Computed values

When PbSn2ZnSe4 in P2/m is calculated with PET-OMat-S (machine-learned potential) (remark: without LO-TO splitting), the maximum zone-center phonon frequency (no LO-TO splitting) is 150 cm-1.

We ran DFT (PBEsol) on triclinic CrPtF6 in P-1 (on the lattice of CuPtF6) and found that its incompressibility is 42 GPa.

We ran PBEsol+DMFT on monoclinic Pt2NiCu3 in C2/m and found that its maximum long-time d-shell magnetic moment in the paramagnetic phase is 0.236 Bohr magnetons, its largest instantaneous d-shell magnetic moment is 1.022 Bohr magnetons and its mass enhancement factor is 1.390.

When SrHfO3 in Cmcm is calculated with hybrid DFT (HSE06), the calculated VBM–CBM gap is 4.94 eV. In experiments on SrHfO3 (cubic perovskite, Pm-3m), the band gap is 6.1 eV.

When tetragonal Rb2Al2PbSn in P4mm (+4.5% shear strain between [110] and [001]) is calculated with MACE-MPA-0 (machine-learned potential), the E(ε) − E(0) is 1.993 meV atom⁻¹ and the stress in shear is 0.422 GPa.

We ran DFT (PBEsol) on monoclinic Sr6AsP2At3 in C2/c and found that its enthalpy of formation is -1.42 eV atom⁻¹.

When orthorhombic HfZrTa2NbC5 in Imm2 (-1.5% biaxial strain in the (001) plane) is calculated with DFT (r2SCAN), the a-axis lattice constant is 3.166 angstrom, the lattice parameter b is 4.474 angstrom, the cell parameter along the c axis is 16.23 angstrom, the theoretical density is 11.33 g/cm³, the mean nearest-neighbour (NN) spacing is 2.233 angstrom and the shortest bond length from Ta to its first coordination sphere is 2.226 angstrom.

We ran DFT (PBEsol) on triclinic C6H28N6S6Ge2 in P-1 and found that its enthalpy of formation is -0.33 eV atom⁻¹.

We ran hybrid DFT (HSE06) on HgZn2Cd2STe4 in P1 (P1 order with 56% unlike pairs) and found that its energy difference ΔE with respect to the C2 ordered configuration is 3.631 meV atom⁻¹.

When tetragonal SrPbHfNbO6 in P4/nmm is calculated with DFT (r2SCAN), the theoretical density is 8.092 g/cm³, the mean nearest-neighbour (NN) spacing is 2.189 angstrom, the a-axis lattice constant is 5.765 angstrom, the cell parameter along the c axis is 8.177 angstrom and the average of the 12 shortest interatomic distances from the Sr site is 2.860 angstrom.

When tetragonal Ag3BiSe4 in I-42m is calculated with DFT (LDA), the V/N is 26.4 Å^3/atom.

We ran rMS-RPBEl on monoclinic ZrW2MoSi4 in C2/m (remark: doubtful: it includes the strain energy of another functional's geometry) and found that its enthalpy of formation is 0.01 eV atom⁻¹.

When orthorhombic BaCr3O4 in Cmmm is calculated with DFT (PBEsol) (remark: not the ground state), the mean density of states in a window of roughly ±0.2 eV centred on E_F is 0.712 states/eV per atom, the electron spin polarization in an energy window around E_F is 59.11 % and the maximum site-projected spin moment is 3.201 Bohr magnetons.

We ran HSE06+D3 on orthorhombic CuC2N3 in Cmcm (-1% uniaxial strain along [001]) and found that its V/N is 14.7 Å^3/atom.

We ran DFT (r2SCAN) on tetragonal Fe4CoNi15 in P4/mmm and found that its magnetic moment per atom is 1.28 μ_B/atom.

When monoclinic HgZnSeTe in Cc is calculated with hybrid DFT (HSE06), the a-axis lattice constant is 8.709 angstrom, the lattice parameter b is 8.703 angstrom, the cell parameter along the c axis is 7.465 angstrom, the theoretical density is 6.782 g/cm³ and the mean nearest-neighbour (NN) spacing is 2.578 angstrom.

We ran DFT (r2SCAN) on orthorhombic CdZn4S2Se3 in Imm2 (-3% biaxial strain in the (100) plane, other dimensions held) (remark: doubtful: two programs disagree under PBEsol) and found that its E(ε) − E(0) is 21.15 meV atom⁻¹.

We ran DFT (PBEsol) on trigonal Pr2O2Se in P-3m1 and found that its magnetic moment per atom is 0.80 μ_B/atom.

We ran hybrid DFT (HSE06) on monoclinic Sr4Al2Ge2AsP in Pm (remark: doubtful) and found that its optical extinction coefficient at a wavelength of 589 nm is 1.144.

When rhombohedral Ag2TiBr6 in R-3 is calculated with r2SCAN+rVV10, the theoretical density is 5.138 g/cm³, the mean nearest-neighbour (NN) spacing is 2.573 angstrom, the a-axis lattice constant is 6.828 angstrom, the cell parameter along the c axis is 17.84 angstrom and the average of the 6 shortest interatomic distances from the Ti site is 2.526 angstrom.

We ran hybrid DFT (HSE06) on tetragonal Ba2SnPbO6 in P4/mmm (remark: doubtful) and found that its calculated VBM–CBM gap is 0.41 eV.

We ran DFT (PBEsol) on orthorhombic RbScGaF7 in Amm2 (+2.4% uniaxial strain along [001]) and found that its V/N is 13.6 Å^3/atom.

When tetragonal MgHg2ZnTe4 in P-4m2 (on the lattice of CdHg2ZnTe4) is calculated with hybrid DFT (HSE06), the calculated smallest direct gap is 1.080 eV, the VRH shear modulus G is 16.50 GPa, the polycrystalline Young's modulus (Hill) is 43.38 GPa, the C11 is 65.72 GPa, the C12 is 19.48 GPa and the C13 is 31.82 GPa.

When rhombohedral MnTiCl6 in R-3 is calculated with DFT (r2SCAN), the onset energy of strong light absorption (abs. coeff. 10/μm) is 1.650 eV, the reflectance (589 nm) is 14.59 %, the n(589 nm) is 2.175, the optical extinction coefficient at a wavelength of 589 nm is 0.324, the n(193 nm) is 1.715 and the optical extinction coefficient at a wavelength of 193 nm is 0.810.

When SnSi4C5 in P3m1 is calculated with DFT (PBEsol), the enthalpy of formation is 0.05 eV atom⁻¹.

When MoN in P63/mmc (+0.8% uniaxial strain along [1-100]) is calculated with hybrid DFT (HSE06), the V/N is 9.8 Å^3/atom. When unstrained MoN (P63mc) is measured, the volume is 10.01 Å³/atom (diffraction).

When Ti3TaNb2GeSi2 in Ima2 is calculated with hybrid DFT (HSE06) (remark: doubtful: it includes the strain energy of another functional's geometry), the enthalpy of formation is -0.71 eV atom⁻¹.

We ran DFT (PBEsol) on MnCo4Al5 in P4/mmm and found that its mean density of states in a window of roughly ±0.2 eV centred on E_F is 0.470 states/eV per atom, its electron spin polarization in an energy window around E_F is -17.78 %, its maximum site-projected spin moment is 1.921 Bohr magnetons, its MCA energy (positive for easy-axis anisotropy) is 0.037 meV atom⁻¹, its MCA energy density (+ easy axis, − easy plane) is 0.515 MJ/m³ and its element-resolved orbital moment for the most magnetic element is 0.033 Bohr magnetons.

We ran r2SCAN+rVV10 on h-BN in P63/mmc (+1.5% uniaxial strain along [1-100]) and found that its electron band mass is 0.54 mₑ.

When tetragonal ZrRh6Al in P4/mmm (+1% biaxial strain in the (001) plane) is calculated with DFT (r2SCAN), the a-axis lattice constant is 5.544 angstrom, the cell parameter along the c axis is 3.803 angstrom, the theoretical density is 10.45 g/cm³, the mean nearest-neighbour (NN) spacing is 2.694 angstrom, the shortest bond length from Rh to its first coordination sphere is 2.660 angstrom and the distance from rhodium to the furthest atom in its first coordination sphere is 2.884 angstrom.

We ran DFT (PBEsol) on Sc5InGaN7 in R3m and found that its enthalpy of formation is -1.48 eV atom⁻¹.

When TaWRh4Ni2 in Amm2 is calculated with hybrid DFT (HSE06), the calculated VBM–CBM gap is 0.00 eV.